[DFT-PBE] CsGeI2Br (Fmmm) (remark: doubtful): average electron effective mass = 0.16 mₑ
[DFT (LDA)] B20 MnSi (P213): density of states within about 0.2 eV of the Fermi energy = 0.866 states/eV per atom, spin polarization around the Fermi energy = -21.00 %, highest spin moment of any atom = 0.801 μB [expt.: ordered moment = 0.4 μB (B20, for Mn, approximate, low-temperature helical phase)]
[MACE-MPA-0 (machine-learned potential)] zirconium titanium vanadium nitride (ZrTiVN3) (P3m1, no. 156), -1% biaxial strain in the (11-20) plane: volume = 10.0 Å³/atom
[HSE06@PBE] Sb2O3 (P-3m1): computed minimum direct energy gap = 1.516 eV [expt.: Sb2O3 (orthorhombic, Pccn): optical gap = 3.3 eV]
[DFT-r2SCAN] potassium tantalum oxide (K3TaO8) (I-42m, no. 121), +1.5% biaxial strain in the (001) plane, other dimensions held (remark: doubtful: two programs disagree under PBEsol): harmonic mean of the directional hole effective masses = 4.151 mₑ
[rev-vdW-DF2] MnPS3 (C2/m, no. 12), -0.5% biaxial strain in the (001) plane: computed minimum direct energy gap = 1.016 eV [expt.: unstrained MnPS3 (C2/m): band gap = 3.0 eV]
[PET-OMat-S+D3(BJ) (machine-learned potential)] scandium silver chloride (ScAgCl4) (P2/m, no. 10): arithmetic mean of the Voigt and Reuss shear moduli = 6.25 GPa, Hill Young's modulus EH = 16.48 GPa, Poisson's ratio from the Hill-averaged bulk and shear moduli = 0.320
[PET-MAD-S 1.6 (machine-learned potential)] GeAs2S4 (Pnma, no. 62): E_form = -0.17 eV/atom